| Formula | Symmetry | System | experiment | Functional | Atomic volume [Å³ per atom] |
|---|---|---|---|---|---|
| strontium copper oxide SrCuO₂ | Cmmm | - | - | N12 | 13.1 |
| Re₃Ir intermetallic | Pm3̄m | +2% biaxial strain in the (001) plane | - | HSE | 14.5 |
| SnBr₂O₃S₂ | P3₁21 | - | - | r2SCAN+D3(BJ) | 21.5 |
| indium lead carbide In₂PbC | P6₃/mmc | - | - | PET-OMAD-S (machine-learned potential) | 20.6 |
| IrPd₃ intermetallic | Pm3̄m | - | - | PET-OMat-S (machine-learned potential) | 15.0 |
| Ag₉Cu intermetallic | C2/m | at 4 GPa | - | GGA-PBEsol | 15.7 |
| Au₄CoGa intermetallic | Cmmm | - | - | r2SCAN+rVV10 | 15.9 |
| zinc hexafluorotitanate | P3̄1c | - | - | SevenNet-0 (machine-learned potential) | 13.4 |
| HfTi3O8 | C2/m | - | - | PET-OMat-S (machine-learned potential) | 11.2 |
| calcium silver arsenide CaAgAs | P6₃mc | - | CaAgAs (P-62m): volume 21.32 Å³/atom (diffraction) | GGA-PBEsol | 21.3 |
| chalcopyrite CuBSe₂ | I4̄2d | +1% biaxial strain in the (100) plane | - | r²SCAN | 17.1 |
| Mo₄Cr₃WMn₄In₄ | P4̄3m | - | - | SevenNet-l3i5 (machine-learned potential) | 16.0 |
| Ta4Ru2NiAl9 | P4mm | -4.5% biaxial strain in the (001) plane | - | r²SCAN | 14.7 |
| L10 NiPt | P4/mmm | +1.2% biaxial strain in the (100) plane | - | r²SCAN | 13.3 |
| lutetium aluminum oxide Lu₃AlO₆ | R3 | at 9 GPa | - | r²SCAN | 11.5 |
| Sr2ZnPBi | Cmc21 | at 8 GPa | - | PET-MAD-S 1.6+D3(BJ) (machine-learned potential) | 24.5 |